DFT results

Crystal	Symmetry	Theory	Result	experiment
Ca2LaMn3O9	Pnma, orthorhombic	r²SCAN+U	formation energy -2.72 eV per atom	-
K3AuBr2	I4/mmm, tetragonal	r²SCAN+rVV10 shifted to the HSE06 gap	refractive index at long wavelengths 1.82; electronic permittivity 3.31; refractive index at 589 nm 1.90; birefringence at long wavelengths 0.025; birefringence at 589 nm 0.047; Abbe number 13	-
Mg6Sb5	R-3c, rhombohedral	r²SCAN+rVV10	calculated band gap 0.00 eV	-
NaLa(SeO3)2	P21/c	DFT (r2SCAN)	volume 14.7 Å³ per atom	volume = 14.64 Å³/atom (diffraction)